DFT results

When As2Ga5P2Sb (R3m, #160) (-0.5% biaxial strain parallel to (10-10)) is calculated with DFT-r2SCAN, the a-axis lattice constant is 4.015 Å, the c-axis length is 48.99 Å, the density is 4.989 g/cm^3, the nearest-neighbor distance averaged over all atoms is 2.412 Å, the shortest Ga nearest-neighbour distance is 2.342 Å and the longest center-to-vertex distance in the Ga coordination polyhedron is 2.631 Å.
We ran DFT-PBEsol on Pt2Ta (Cmcm, #63) (+1.5% axial strain in the [100] direction) and found that its a-axis lattice constant is 8.516 Å, its lattice constant b is 4.775 Å, its c-axis length is 4.706 Å, its density is 19.82 g/cm^3, its nearest-neighbor distance averaged over all atoms is 2.705 Å and its shortest Pt nearest-neighbour distance is 2.705 Å. Measurements on Pt2Ta (Cmcm) find a = 8.403, b = 4.785, c = 4.744 Å (diffraction, on the paper's own axes).
When WSSe (R3m) is calculated with r2SCAN+D3(BJ), the a-axis lattice constant is 3.235 Å, the c-axis length is 19.02 Å, the density is 8.522 g/cm^3, the nearest-neighbor distance averaged over all atoms is 2.449 Å, the shortest Se nearest-neighbour distance is 2.525 Å and the longest center-to-vertex distance in the Se coordination polyhedron is 2.525 Å.
We ran DFT-HSE06 on ordered Ge0.25Si0.75 (P2/m, #10) (-0.5% biaxial strain parallel to (010)) and found that its a-axis lattice constant is 6.359 Å, its lattice constant b is 3.883 Å, its c-axis length is 6.663 Å, its density is 3.167 g/cm^3, its nearest-neighbor distance averaged over all atoms is 2.354 Å and its shortest Si nearest-neighbour distance is 2.324 Å.